Computed values

Crystal; Space group; System; Theory; Remark; Result; measured
HfZrNb2N4; Pmm2; -; DFT-LDA; -; near-Fermi-level density of states (DOS, window half-width ≈ 0.2 eV) 0.437 states/eV per atom; -
TaW6Mo; R-3m; -; r2SCAN meta-GGA; -; near-Fermi-level density of states (DOS, window half-width ≈ 0.2 eV) 0.348 states/eV per atom; -
Cd5SeTe4; Imm2; -; PET-OMat-S (machine-learned potential); -; frequency of the lowest Γ-point optical mode (negative values denote imaginary frequencies) 29.51 cm-1; -
ordered In₀.₆Ga₀.₄; #12; -; DFT (PBE); -; formation energy from the elements 0.03 eV/atom; -
ordered Mg₀.₂₅Cd₀.₇₅O; #38; -; HSE06 hybrid DFT; -; computed direct band gap 1.701 eV; -
ordered W₀.₅Mo₀.₅N; #156; biaxially strained by -4.5% in the (0001) plane; DFT (PBE); -; near-Fermi-level density of states (DOS, window half-width ≈ 0.2 eV) 0.641 states/eV per atom; -
ordered Hf₀.₂₅Zr₀.₇₅O₂; #115; applied [001]–[110] shear of +6.75%; PBE0@PBE; -; computed direct band gap 6.942 eV; -
MgZnO2; P3m1; +1.6% biaxial strain in the (0001) plane; rigid-ion Morse (force field); -; cell volume per atom 11.9 Å³ per atom; -
SnGeSe2; R-3m; -2.4% biaxial strain in the (0001) plane; DFT-LDA; -; computed Eg 0.00 eV; -
Hg₂Sr; #191; -; SCAN; doubtful; average band velocity magnitude at EF 5.720 10⁵ m/s; -
LaLuO3; P3m1; -; PW91; doubtful: it includes the strain energy of another functional's geometry; formation energy from the elements -3.38 eV/atom; -
Cr₄InAuS₈; #216; -; DFT-LDA; -; net spin moment 0.85 μ_B/atom; -
BiCdO₂Cl; -; two-dimensional crystal; DFT (PBE); -; EA 3.61 eV; -
SnGeN2; Ima2; -0.75% biaxial strain in the (001) plane; r2SCAN meta-GGA; -; me* 0.27 m_e; -
ordered Mg₀.₇₅Zn₀.₂₅O; #65; under uniaxial strain of -0.8% in the [010] direction; GW (G0W0@PBE); -; computed direct band gap 5.360 eV; -
LiBr; #194; biaxially strained by -2% in the (10-10) plane; DFT (PBE); "doubtful; without LO-TO splitting"; ω_max(Γ) 399 cm-1; LiBr (Fm-3m): highest zone-centre phonon 171 cm⁻¹ (film, 295 K, far-infrared transmission minimum)